Calculated properties

Calculations on GeBr₄ (space group P4̄3m) (biaxially strained by +1.5% in the (001) plane) with rev-vdW-DF2 yield a volume per atom of 35.9 Å^3/atom. Experimentally, unstrained GeBr4 (P21/c) has a volume of 34.68 Å³/atom (93 K, diffraction). Calculations on Au₃NiSn₄ (space group Pmma) with PBEsol yield an enthalpy of formation of -0.22 eV atom⁻¹. Calculations on BiSb₃Se₂Te₄ (space group R3m) with PBE+D3(BJ) yield a volume per atom of 30.1 Å^3/atom. Calculations on SnZnTe₂ (space group R3̄m) with PET-OMat-S (machine-learned potential) yield an enthalpy of formation of -0.24 eV atom⁻¹. With BLYP+SOC, we obtain for a sheet of SnSSe (remark: doubtful) a CBM depth below vacuum of 4.79 eV. With PW91, we obtain for GaAlN₂ (space group Cm) a computed bandgap energy of 2.84 eV. With LDA, we obtain for rock-salt YN (space group Fm-3m) (remark: without LO-TO splitting) a top zone-centre optical mode of 198 cm⁻¹. Calculations on thortveitite-type Mg2As2O7 (space group C2/m) (+2% uniaxial strain along [100], other dimensions held) with PBE (remark: doubtful) yield a harmonic mean of the directional hole effective masses of 2.756 m0. Calculations on TaWS₂Se₂ (space group P3m1) (at 1.5 GPa) with r2SCAN yield a N(E) within ~0.2 eV of E_F of 0.410 states/eV per atom. Calculations on MoCo₂Al (space group P4/mmm) (using the TiCo₂Al cell parameters) with PW91 yield a magnetization M of 0.70 Bohr magnetons per atom. With EAM (force field), we obtain for Cu₃Pt (space group Pm3̄m) a frequency of the lowest Γ-point optical mode (negative values denote imaginary frequencies) of 143.0 cm⁻¹. Calculations on LaBiRu₂O₆ (space group R32) with MACE-MPA-0 (machine-learned potential) yield a volume per atom of 12.5 Å^3/atom. With PBE+D3(BJ), we obtain for WSSe (space group P3̄m1) (uniaxial ε_[112̄0] = +1.5%, ε_⊥ = 0) an average nearest-neighbor distance of 2.451 angstrom, a minimum first-shell distance around S of 2.412 angstrom and a longest center-to-vertex distance in the S coordination polyhedron of 2.422 angstrom. With PBEsol, we obtain for Cd₃In₂GeO₈ (space group Cm) an enthalpy of formation of -1.37 eV atom⁻¹. Calculations on SrPd₂As₂ (space group I4/mmm) (at 8 GPa) with PBE yield a volume per atom of 18.9 Å^3/atom. With optB88-vdW, we obtain for GeBi₃SbTe₇ (space group P3m1) a computed minimum direct band gap of 0.377 eV. With r2SCAN, we obtain for Ni₂GeSi₂ (space group I4/mmm) a computed bandgap energy of 0.00 eV. Calculations on FeRu (space group P4/nmm) (biaxially strained by +3% in the (001) plane) with PBEsol yield a strain along the (001) plane normal of -3.614 %. With r2SCAN, we obtain for SnSiO₄ (space group Cc) (-1.2% [010] uniaxial strain) a strain energy E_s of 0.558 meV per atom and a σ (uniaxial, tension positive) of -0.575 GPa. Calculations on NbZrO4 (space group P-4m2) with LAK yield a N(E) within ~0.2 eV of E_F of 0.657 states/eV per atom. Calculations on PbSi (space group I4̄m2) with PBE yield a N(E) within ~0.2 eV of E_F of 0.494 states/eV per atom and a mean Fermi speed of 11.45 10⁵ m/s. Calculations on BN (space group P6̄m2) (-1% [112̄0] uniaxial strain) with GFN1-xTB (tight binding) yield a strain energy E_s of 2.259 meV per atom and a σ (uniaxial, tension positive) of -7.860 GPa. With PBEsol, we obtain for CoCu3 (space group Cmmm) a longest center-to-vertex distance in the Cu coordination polyhedron of 2.527 angstrom. Calculations on YSc₂InN₄ (space group R3̄m) with r2SCAN yield a shear modulus (VRH average) of 123.4 GPa, an E_Hill of 305.1 GPa, an elastic stiffness c11 of 377.4 GPa, an elastic stiffness c12 of 109.0 GPa and an elastic stiffness c13 of 94.30 GPa.